Simulation summary

With rev-vdW-DF2, we obtain for sodium zirconium sulfide (Na₂ZrS₃) (Immm) a net spin moment of 0.00 μB/atom.
Calculations on magnesium hafnium nitride (MgHfN₂) (R3̄m) with HSE06 hybrid DFT yield a net spin moment of 0.00 μB/atom.
Calculations on Y₂MgGeO₆ (Pmc2₁) with r2SCAN meta-GGA yield a net spin moment of 0.00 μB/atom.
With r2SCAN meta-GGA, we obtain for K₂PdICl₄ (P2₁/c) a net spin moment of 0.00 μB/atom.
With r2SCAN meta-GGA, we obtain for scandium technetium silicide (ScTc₂Si) (Cmcm) a net spin moment of 0.00 μB/atom.
With r2SCAN meta-GGA, we obtain for silver iron oxide (AgFeO₃) (P4/mbm) a net spin moment of 0.60 μB/atom.
Calculations on EuAg4Sb2 (R-3m) with r2SCAN meta-GGA yield a net spin moment of 0.99 μB/atom. Experimentally, EuAg4Sb2 (R-3m) has a saturation moment per atom of 0.9857 μB (trigonal CaCu4P2-type, single crystal, in a saturating field, 2 K, VSM magnetisation).
With r2SCAN meta-GGA, we obtain for Mg2Co3Si (R-3m) (remark: the magnetic order is undecided) a net spin moment of 0.00 μB/atom.